Calculated properties

BaAl2HfO6 (space group P4/mmm) by GW (G0W0@PBE) => computed lowest direct band-gap energy E_dir 4.037 eV
wurtzite zinc monosulfide, uniaxial strain ∥ [0001]: +0.75% by HSE06@PBE => computed lowest direct band-gap energy E_dir 3.413 eV [measured: unstrained ZnS (2H, P63mc): band gap 3.91 eV (2 K, gap at Gamma)]
hexagonal boron nitride, -0.75% equibiaxial strain in (0001) by HSE06@PBE => computed lowest direct band-gap energy E_dir 4.904 eV [measured: BN (hexagonal (layered), P63/mmc): smallest direct gap 6.42 eV (film, 300 K, photocurrent excitation spectroscopy)]
vacancy-ordered double perovskite rubidium hexachlorostannate(IV) by GLLB-SC => computed lowest direct band-gap energy E_dir 4.797 eV [measured: optical gap 4.42 eV (powder, diffuse reflectance)]
La2I3Br3 (space group P-6), -3% biaxial strain in the (11-20) plane by HSE06 hybrid DFT => computed lowest direct band-gap energy E_dir 3.521 eV
GeSi5N8 (space group No. 166), external pressure of 9 GPa by HSE06@PBE => computed lowest direct band-gap energy E_dir 3.854 eV
YAlN2 (space group No. 123), in the YScN2 lattice by DFT-LDA => computed lowest direct band-gap energy E_dir 0.205 eV
InAlP2 (space group No. 115), -1% equibiaxial strain in (001) by PW91 => computed lowest direct band-gap energy E_dir 1.584 eV [measured: In0.5Al0.5P (zincblende random alloy, F-43m): smallest direct gap 2.6 eV (film, low-temperature optical absorption)]
SiPBr (space group No. 46), uniaxial strain ∥ [001]: +3% by DFT-LDA => computed lowest direct band-gap energy E_dir 1.116 eV
GaBAs2 (space group No. 160) by GW (G0W0@PBE) => computed lowest direct band-gap energy E_dir 0.919 eV
ilmenite-type MgSnO3 (space group R-3) by WC => computed lowest direct band-gap energy E_dir 3.102 eV
Ge7Si5 (space group No. 156) by r2SCAN meta-GGA => computed lowest direct band-gap energy E_dir 0.838 eV
Pb2P2S7 (space group No. 5), uniaxial strain ∥ [001]: -1% by mBJ => computed lowest direct band-gap energy E_dir 2.725 eV
Cd4SSeTe2 (space group No. 156), +0.75% equibiaxial strain in (0001) by DFT (PBEsol) (remark: doubtful: the gap is so narrow that the bands may be crossed or inverted) => computed lowest direct band-gap energy E_dir 0.058 eV
WMoSe2Te2 (space group No. 187), (0001) in-plane biaxial strain of +2.4%, no out-of-plane cell relaxation by PBEsol0 => computed lowest direct band-gap energy E_dir 1.695 eV
lithium alanate (space group No. 215), -0.75% equibiaxial strain in (110) by WC => computed lowest direct band-gap energy E_dir 5.107 eV